First-principles data

compound & space group & case & theory & remark & highest Γ-point phonon frequency [1/cm] & experiment \\
\hline
cubic Li$_{3}$SrGaTe$_{4}$ & P-43m, no. 215 & - & BLYP & without LO-TO splitting & 352 & - \\
hexagonal SrGaSn & P6$_{3}$/mmc, no. 194 & - & vdW-DF-C09 & without LO-TO splitting & 197 & - \\
HfWSe2Te2 & P2/m & - & MACE-MPA-0 (machine-learned potential) & without LO-TO splitting & 193 & - \\
tetragonal titanium dioxide & P4$_{2}$/nmc, no. 137 & - & BLYP & without LO-TO splitting & 617 & TiO2 (rutile, P42/mnm): highest zone-centre phonon 826 cm⁻¹ (Raman-active B2g mode) \\
tetragonal CaCuPbO$_{4}$ & I4mm, no. 107 & - & SevenNet-l3i5 (machine-learned potential) & without LO-TO splitting & 630 & - \\
trigonal YPb$_{2}$Ge$_{2}$ & P-3m1, no. 164 & - & PET-MAD-S 1.6 (machine-learned potential) & without LO-TO splitting & 192 & - \\
rhombohedral GaBNAs & R3m, no. 160 & - & PET-OMat-S (machine-learned potential) & without LO-TO splitting & 885 & - \\
monoclinic FePtNi$_{2}$ & C2/m, no. 12 & - & MACE-MPA-0 (machine-learned potential) & without LO-TO splitting & 230 & - \\
monoclinic Rb$_{6}$ScAlO$_{6}$ & Cm, no. 8 & - & SevenNet-l3i5 (machine-learned potential) & without LO-TO splitting & 668 & - \\
orthorhombic Ba$_{2}$Hf$_{2}$O$_{5}$S & Pmmm, no. 47 & - & MACE-MPA-0 (machine-learned potential) & without LO-TO splitting & 712 & - \\
AgIn & C2/m & - & r²SCAN & without LO-TO splitting & 157 & - \\
monoclinic Na$_{4}$Sb$_{3}$Br$_{3}$ & Cm, no. 8 & - & PET-OMAD-S (machine-learned potential) & without LO-TO splitting & 195 & - \\
IrSi & P213 & - & LDA & without LO-TO splitting & 365 & - \\
tetragonal SrHfO3 & I4/mcm & - & PBEsol & without LO-TO splitting & 827 & - \\
BaSrTi2O6 & Fm-3m & +1.5% uniaxial strain along [111] & CHGNet 0.3.0 (machine-learned potential) & without LO-TO splitting & 756 & - \\
zinc-blende silicon carbide & - & - & PBEsol & without LO-TO splitting & 789 & highest zone-centre phonon 797.5 cm⁻¹ (3C (zinc blende), 292 K, FTIR reflectance) \\
hexagonal Li$_{2}$Ag & P6/mmm, no. 191 & lattice fixed to that of Li$_{2}$Pt & PBEsol & without LO-TO splitting & 496 & - \\
SnGe3Si8 & P3m1 & - & GFN1-xTB (tight binding) & without LO-TO splitting & 451 & - \\
1H-CaAlSi & P-6m2, no. 187 & - & r²SCAN & without LO-TO splitting & 457 & - \\
cubic Mn$_{3}$Ge & Pm-3m, no. 221 & lattice fixed to that of Ni$_{3}$Ge & PET-OMat-S (machine-learned potential) & without LO-TO splitting & 328 & - \\
SnCuO$_{2}$ & - & 2D sheet & LDA & without LO-TO splitting & 611 & - \\
rutile hafnium oxide & - & under biaxial strain of -1% in the (001) plane & PBE & without LO-TO splitting & 796 & unstrained HfO2 (P21/c): highest zone-centre phonon 773 cm⁻¹ (Raman scattering) \\
orthorhombic HgZn$_{3}$Se$_{2}$Te$_{2}$ & Pmm2, no. 25 & +1.5% [100] uniaxial strain, lateral dimensions fixed & PET-MAD-S 1.6+D3(BJ) (machine-learned potential) & without LO-TO splitting & 211 & - \\
germanium monosulfide & - & 2D sheet, uniaxial strain of +2.4% in the sheet plane, transverse to the shortest primitive vector, no Poisson relaxation & PBEsol & without LO-TO splitting & 340 & - \\
Bi2RuFeO6 & R3 & - & SevenNet-0 (machine-learned potential) & without LO-TO splitting & 508 & - \\
rhombohedral TiCoNiSi$_{3}$ & R3m, no. 160 & - & PET-OMat-S (machine-learned potential) & without LO-TO splitting & 339 & - \\
rutile tin dioxide & P4$_{2}$/mnm, no. 136 & under biaxial strain of -2% in the (110) plane & AM05 & without LO-TO splitting & 788 & unstrained SnO2 (rutile, P42/mnm): highest zone-centre phonon 779.5 cm⁻¹ (powder, 80 K, Raman spectroscopy) \\
tetragonal Zn$_{3}$S$_{2}$Te & I-4m2, no. 119 & under biaxial strain of -1.5% in the (001) plane & PBE & without LO-TO splitting & 298 & - \\
tetragonal Pb$_{2}$ZnS$_{3}$ & I4/mmm, no. 139 & - & MACE-MPA-0 (machine-learned potential) & without LO-TO splitting & 330 & - \\
zinc-blende SiGe & F-43m, no. 216 & under biaxial strain of -1.5% in the (001) plane & Tersoff (force field) & without LO-TO splitting & 461 & Si0.5Ge0.5 (diamond-type random alloy, Fd-3m): highest zone-centre phonon 490 cm⁻¹ (film, 300 K, Raman scattering) \\
rhombohedral SrAl$_{2}$SnO$_{6}$ & R32, no. 155 & - & SevenNet-l3i5 (machine-learned potential) & without LO-TO splitting & 780 & - \\
β-LiAl & Fd-3m & +2% uniaxial strain along [001] & PET-OMAD-S (machine-learned potential) & without LO-TO splitting & 357 & - \\